First-principles data

We ran GW (G0W0@PBEsol) on WO$_3$ (tungstia) (space group Pm-3m, No. 221) ((001) in-plane biaxial strain of +3%) and found that its calculated band gap is 0.8 eV. When unstrained WO3 (monoclinic, P21/c) is measured, the band gap is 2.8 eV.
When a 2D form of MgO$_4$Sn$_3$ is calculated with HSE06@PBE (remark: doubtful), the ionization energy is 6.0 eV.
We ran PBEsol+D3(BJ) on α-CsCl (space group Pm-3m) and found that its volume is 32 Å³ per atom. In the lab, it shows a volume of 35.04 Å³/atom (diffraction).
When Ga4Sb3As (space group Cm) is calculated with PET-OMat-S (machine-learned potential), the formation energy is -0.2 eV per atom.
When 2H-zinc monosulfide (uniaxial strain ∥ [1-100]: +3%) is calculated with Stillinger-Weber (force field), the energy relative to the unstrained cell is 3.237 meV/atom and the uniaxial stress, positive in tension is 1.848 GPa.
When BiI (space group Fm-3m) is calculated with DFT (LDA) (remark: doubtful: it includes the strain energy of another functional's geometry), the energy relative to the C2/m structure is 495.3 meV/atom.
When GeSi$_2$ (space group Imma, No. 74) (under 1.5 GPa) is calculated with DFT-PBEsol (remark: doubtful), the electron effective mass is 0.33 electron masses.
When K2AgBi (space group Cmcm) (+0.75% uniaxial strain along [100]) is calculated with PET-OMAD-S (machine-learned potential), the volume is 35 Å³ per atom. When unstrained K2AgBi (C2221) is measured, the volume is 35.01 Å³/atom (diffraction).
We ran DFT-PBE on SSeSn$_4$Te$_2$ (space group P2/m, No. 10) and found that its density is 5.921 g/cm³, its mean distance to the nearest neighbour is 3.035 Å, its lattice constant a is 7.554 Å, its lattice constant b is 4.374 Å, its lattice constant c is 7.576 Å and its β of the conventional cell is 109.5 °.
We ran LDA (VWN) on Si (elemental silicon) (space group Ia-3, No. 206) (remark: doubtful: it includes the strain energy of another functional's geometry) and found that its energy relative to the Cmcm structure is 22.45 meV/atom.
When NiTe (nickel monotelluride) (space group R-3m, No. 166) is calculated with DFT-PBE, the density of states within about 0.2 eV of the Fermi level is 0.578 states/eV per atom and the mean Fermi velocity is 5.811 10⁵ m/s.
When TiCoNiSi6 (space group I4mm) (+4.5% uniaxial strain along [100], other dimensions held) is calculated with CHGNet 0.3.0 (machine-learned potential), the energy relative to the unstrained cell is 13.60 meV/atom and the uniaxial stress, positive in tension is 6.841 GPa.
We ran LDA+SOC on B1 sodium bromide (under 3 GPa) and found that its electron effective mass is 0.29 electron masses.
When GdCo5 (space group P6/mmm) (-4.5% uniaxial strain along [0001]) is calculated with DFT-PBE, the volume is 14 Å³ per atom. Measurements on unstrained GdCo5 (P6/mmm) find a volume of 14.12 Å³/atom (diffraction).
When Co$_5$Fe$_6$Pd (space group Pmmm, No. 47) is calculated with DFT-PBEsol, the volume is 11 Å³ per atom.
We ran PET-OMat-S (machine-learned potential) on MgTi (space group P-6m2, No. 187) and found that its formation energy is 0.2 eV per atom.
We ran PET-OMat-S (machine-learned potential) on B$_4$CoFe$_2$Pt (space group Pm, No. 6) (remark: without LO-TO splitting) and found that its highest zone-center phonon is 689 cm⁻¹.
We ran MACE-MPA-0 (machine-learned potential) on Hf$_2$O$_8$TiV (space group P2, No. 3) (remark: without LO-TO splitting) and found that its highest zone-center phonon is 736 cm⁻¹.
When AlInPSb (space group P3m1, No. 156) ((10-10) in-plane biaxial strain of +1%) is calculated with PW91, the density of states within about 0.2 eV of the Fermi level is 0.075 states/eV per atom, the energy relative to the unstrained cell is 1.905 meV/atom and the mean in-plane stress, positive in tension is 0.995 GPa.
When SSeSn$_2$Te$_2$ (space group P3m1, No. 156) is calculated with LAK, the density of states within about 0.2 eV of the Fermi level is 0.489 states/eV per atom.
When C$_6$NbTa$_5$ (space group P-6, No. 174) (under 1.5 GPa) is calculated with DFT-PBE, the lattice constant a is 5.293 Å, the lattice constant c is 6.027 Å, the density is 12.15 g/cm³, the mean distance to the nearest neighbour is 2.167 Å, the shortest distance from Nb to its first shell of neighbours is 2.215 Å and the longest distance from Nb to its first shell of neighbours is 2.215 Å.
We ran AM05 on O$_6$Pb$_2$SnTi (space group Pmm2, No. 25) and found that its calculated smallest direct gap is 1.868 eV.
We ran hybrid DFT (HSE06) on a 2D form of ordered AlTe$_{0.5}$Se$_{0.5}$ and found that its calculated band gap is 2.4 eV.
We ran DFT-PBEsol on AsSbSnZn (space group R3m, No. 160) (+2% [1-100] uniaxial strain, lateral dimensions fixed) and found that its energy relative to the unstrained cell is 3.075 meV/atom and its uniaxial stress, positive in tension is 1.764 GPa.
We ran AM05 on C15 HfZn2 (space group Fd-3m) and found that its density of states within about 0.2 eV of the Fermi level is 1.140 states/eV per atom.
When cubic perovskite CaNbO$_3$ is calculated with DFT-PBEsol, the formation energy is -2.9 eV per atom.
When AsIn$_3$P$_2$ (space group Cm, No. 8) is calculated with DFT (r2SCAN), the volume is 27 Å³ per atom.
When L12 HfRh$_3$ (under 8 GPa) is calculated with DFT-PBE, the density of states within about 0.2 eV of the Fermi level is 0.850 states/eV per atom and the mean Fermi velocity is 4.411 10⁵ m/s.
When LiInS$_2$ (lithium indium disulfide) (space group P3m1, No. 156) is calculated with PET-MAD-S 1.6 (machine-learned potential) (remark: without LO-TO splitting), the highest zone-center phonon is 410 cm⁻¹. Experimentally, LiInS2 (Pna21) has a highest zone-centre phonon of 400 cm⁻¹ (at room temperature, by infrared reflectivity, on a single crystal).
We ran DFT-PBE on ordered ZnSe$_{0.5}$Te$_{0.5}$ (space group P3m1, No. 156) and found that its lattice constant a is 4.208 Å, its lattice constant c is 6.911 Å, its density is 5.285 g/cm³ and its mean distance to the nearest neighbour is 2.533 Å.
We ran MACE-MPA-0 (machine-learned potential) on IrMnS4 (space group P21/c) (remark: without LO-TO splitting) and found that its highest zone-center phonon is 377 cm⁻¹.
We ran GW (G0W0@PBE) on Al3As2Sb (space group P3m1) (+1.5% biaxial strain in the (10-10) plane, other dimensions held) and found that its calculated smallest direct gap is 1.306 eV.